Computed values

MgZnTeSe (R3m) / HSEsol / calculated lowest direct bandgap: 2.45 eV / calculated band gap with SOC: 2.16 eV / ρ: 4.54 g/cm³ / signed distance to the hull of all other phases (positive above): 37 meV atom⁻¹
Ga₂Nb (I4₁/amd) / r2SCAN / magnetic moment: 0.00 μB per atom
N₁₈Na₈Ta₉ (C2/m), (1 1 1̄)-oriented surface / r2SCAN / specific surface energy: 0.97 J/m2
Nb₇RhS₁₆ (Pmma) / a learned potential, harmonic, on a structure that the potential relaxed and DFT didn't / minimum optical mode frequency at Γ from a machine-learning force field (MLFF, imaginary modes negative): 35 cm⁻¹ / highest Γ-point phonon frequency without LO-TO splitting (machine-learning potential): 419 cm⁻¹ / minimum phonon frequency over cell-doubling q-points with a machine-learned interatomic potential (negative values denote imaginary frequencies): 25 cm⁻¹ / wavenumber of the largest imaginary mode from a machine-learned force field (written as negative, 0 if absent): 0 cm⁻¹ / maximum phonon frequency (machine-learning potential): 419 cm⁻¹ / ⟨ωph⟩ (ML potential): 256 cm⁻¹
KMo₂Nb₃O₁₄ (R3̄m) / HSE06 / calculated lowest direct bandgap: 3.64 eV / calculated band gap with SOC: 3.60 eV / ρ: 3.77 g/cm³ / signed distance to the hull of all other phases (positive above): -18 meV atom⁻¹
rhombohedral lanthanum aluminum oxide (R3̄c) / HSE06 / calculated lowest direct bandgap: 5.52 eV / calculated band gap with SOC: 5.48 eV / ρ: 6.55 g/cm³ / signed distance to the hull of all other phases (positive above): -44 meV atom⁻¹; vs measured: band gap 5.6 eV (single crystal, optical measurement), band gap 5.6 eV (perovskite), density 6.51 g/cm³ (pseudocubic perovskite, single crystal, 298 K)
Co₁₂CsNd₁₂Si₁₂ (Cmmm) / r2SCAN+rVV10 (remark: 4f moments left out; the magnetic order is undecided) / maximum local moment m_max: 0.77 Bohr magnetons / Js: 0.00 T / abs(P(EF)): 0.00 % / energetic preference for ferromagnetism over the lowest-lying alternative ordering: -11 meV per magnetic atom
ordered SiTe₀.₂₅Se₁.₇₅ (P2), (1 0 0)-oriented surface / r2SCAN / specific surface energy: 0.31 J/m2
GeIn₁₆S₁₆Te₇ (Cmm2) / HSEsol / calculated band gap Eg: 1.48 eV
AgAl2O4 (P21/m) / PBEsol / modulus of elasticity in tension: 127 GPa
ordered LiGa₀.₂₅Al₀.₇₅TeSe (P1), start: r²SCAN / GW (G0W0@r2SCAN) / calculated band gap Eg: 3.63 eV
SeTe (P3₂21), H interstitial / the study of a defect (r2SCAN+rVV10, against HSE06's band edges) / defect formation energy at mid-gap under the most favorable growth conditions: 1.57 eV
AlB₂O₆Sc (C2/c), neutral O monovacancy / r2SCAN / net moment change per monovacancy (ΔM_vac): 0.00 Bohr magnetons
AsGe₈Sn (R3̄m) / a learned potential, on slabs that it relaxed and DFT didn't / area-weighted surface energy of the Wulff shape (MLIP-relaxed slabs, no DFT relaxation): 0.59 J/m2 / area fraction of the dominant facet family in the Wulff shape (MLIP-relaxed slabs, no DFT relaxation): 64 % / Wulff shape flatness (MLIP-relaxed slabs, no DFT relaxation): 3.37 / elongation of the Wulff construction from slabs optimized with a machine learning interatomic potential but not with DFT: 1 / sphericity of the equilibrium crystal shape from slabs relaxed with a machine-learning potential rather than DFT: 0.72
ordered HfZnGe₀.₅Si₀.₅ (Pmn2₁), (1 1 2)-oriented surface / r2SCAN / specific surface energy: 1.37 J/m2
AuGaHf (P6₃mc), neutral Ga monovacancy / r2SCAN / net moment change per monovacancy (ΔM_vac): 0.00 Bohr magnetons
C₂Ta₃ (P6₃mc), (101̄1)-oriented surface / r2SCAN / specific surface energy: 2.78 J/m2
CeSi (Cmcm) / r2SCAN / maximum local moment m_max: 1.10 Bohr magnetons / Js: 0.00 T / abs(P(EF)): 0.00 % / energetic preference for ferromagnetism over the lowest-lying alternative ordering: -14 meV per magnetic atom; vs measured: CeSi (orthorhombic FeB-type, Pnma): saturation moment per atom 0.875 μB (single crystal)
NbNi6Be (Pm-3m) / r2SCAN (remark: the magnetic order is undecided) / maximum local moment m_max: 0.22 Bohr magnetons / Js: 0.07 T / abs(P(EF)): 84 % / energetic preference for ferromagnetism over the lowest-lying alternative ordering: 3 meV per magnetic atom
palmierite-type barium orthovanadate / r2SCAN / electronic dielectric permittivity εel (r2SCAN meta-GGA): 3.68
Ge₂Pa (Cmcm) / r2SCAN / average vacancy-set energy: 1.89 eV
CoGa₂Ru (Fm3̄m), (1 1 1)-oriented surface / r2SCAN / specific surface energy: 1.72 J/m2
PtSbAs (Pnma), (112) surface / r2SCAN / specific surface energy: 0.82 J/m2
HfPt₂Zn (Fm3̄m) / r2SCAN / ρ: 16.15 g/cm³ / signed distance to the hull of all other phases (positive above): 67 meV atom⁻¹ / cohesive energy Ec: 5.72 eV per atom / density of states at the Fermi level: 0.43 per eV per atom
Mn4NiSb4 (I4/m) / r2SCAN / volume per atom: 20.6 Å³/atom
IrS₆Sc₃ (Fdd2) / r2SCAN+rVV10 / formation energy from the elements: -1.71 eV per atom
MgNi₂O₃ (R3m) / r2SCAN+U / shear modulus: 108 GPa / modulus of elasticity in tension: 273 GPa
Zn2ZrTiN4 (Pc) / HSE06 / magnetic moment: 0.00 μB per atom
NiPd3Cu2In2 (Fmmm) / r2SCAN / ρ: 10.36 g/cm³ / signed distance to the hull of all other phases (positive above): 58 meV atom⁻¹ / cohesive energy Ec: 4.00 eV per atom / density of states at the Fermi level: 0.23 per eV per atom
CaMg2Mn2(CN2)5 (P-1) / HSE06 / calculated lowest direct bandgap: 4.07 eV
AlBeNd₃S₄Se₃ (P6₃mc) / r2SCAN / ρ: 4.97 g/cm³ / signed distance to the hull of all other phases (positive above): -4 meV atom⁻¹
Zn6PtO8 (C2/m) / HSE06 / formation energy from the elements: -1.30 eV per atom